Calculated properties

2H-S2Sn, +2% (0001) biaxial strain by PBEsol+D3(BJ) (remark: without LO-TO splitting) -> highest-frequency Γ mode without LO–TO splitting 321 1/cm [expt.: unstrained S2Sn (P-3m1): highest zone-centre phonon = 339 cm⁻¹ (single crystal, room-temperature far-infrared reflectivity)]
21R-CSi by PET-MAD-S 1.6+D3(BJ) (machine-learned potential) -> formation energy -0.4 eV/atom [expt.: CSi (phase not stated): formation enthalpy = -65.3 kJ/mol (298 K)]
monoclinic LaLuSe3 in P21/m by HSE06@PBE -> calculated smallest valence-to-conduction band gap at the same k-point 2.279 eV
simple cubic Sn by GGA-PBE -> D(E) averaged from about 0.2 eV below to about 0.2 eV above EF 0.592 states/eV per atom, average vF 13.02 10⁵ m/s, Hill shear modulus 13.43 GPa, polycrystalline Young's modulus (Hill) 36.82 GPa, C11 107.0 GPa, C12 17.56 GPa [expt.: Sn (I41/amd): shear modulus = 21 GPa (polycrystal, rolled); Sn (β, I41/amd): Young's modulus = 54 GPa]
orthorhombic AlO3Y in Imma, uniaxially strained by -0.75% along [001] by GGA-PBEsol -> unit-cell edge length a 5.200 Å, b 7.431 Å, cell length c 5.198 Å, density ρ 5.419 g/cm^3, mean distance to the closest neighbouring atom 1.950 Å, shortest Y–neighbor distance in the first coordination shell 2.210 Å [expt.: unstrained AlO3Y (orthorhombic perovskite, Pnma): density = 5.35 g/cm³]
trigonal AsBrV in P3m1, uniaxially strained by -1% along [1-100] by PBE+D3(BJ) -> unit-cell edge length a 3.308 Å, cell length c 6.068 Å, density ρ 5.910 g/cm^3, mean distance to the closest neighbouring atom 2.497 Å, shortest As–neighbor distance in the first coordination shell 2.479 Å, distance from arsenic to the furthest atom in its first coordination sphere 2.481 Å
cubic Al4CdCuO8 in F-43m, -1% (001) biaxial strain by GGA-PBE -> density ρ 4.752 g/cm^3, mean distance to the closest neighbouring atom 1.948 Å, shortest Cu–neighbor distance in the first coordination shell 2.022 Å, distance from copper to the furthest atom in its first coordination sphere 2.022 Å, lattice strain perpendicular to the (001) planes 1.384 %
orthorhombic AgAlOSe in Pmm2 by PBE+D3(BJ) -> formation energy -0.8 eV/atom
orthorhombic CdSSeZn in Pmm2 by GGA-PBE -> distance from sulfur to the furthest atom in its first coordination sphere 2.567 Å
tetragonal HfN8Si5 in I-4 by LAK -> calculated bandgap 4.3 eV
cubic CoO6Pr2Ti in Fm-3m by HSE (remark: doubtful: the run may have ended in a false, metastable or unconverged electronic or spin state) -> magnetic moment per atom 0.5 Bohr magnetons per atom
orthorhombic Ge6HfTa2 in C222, -3% (100) biaxial strain by PET-MAD-S 1.6 (machine-learned potential) -> cell volume per atom 16 Å³/atom
NbReS2Se2 in P-6m2, -1% uniaxial strain along [1-100] by r2SCAN+D3(BJ) -> unit-cell edge length a 3.330 Å, cell length c 12.29 Å, density ρ 6.992 g/cm^3, mean distance to the closest neighbouring atom 2.483 Å, shortest Re–neighbor distance in the first coordination shell 2.399 Å, distance from rhenium to the furthest atom in its first coordination sphere 2.406 Å
rhombohedral Al2HfMgO6 in R32 by LDA -> calculated smallest valence-to-conduction band gap at the same k-point 3.858 eV
Sr2HfPbO6 in Pmm2, on the lattice of Sr2HfTiO6 by GGA-PBE -> calculated smallest valence-to-conduction band gap at the same k-point 2.361 eV
monoclinic NSeTa in P21/c by LDA -> mean bond length between the Se site and its 3 nearest neighbours 2.657 Å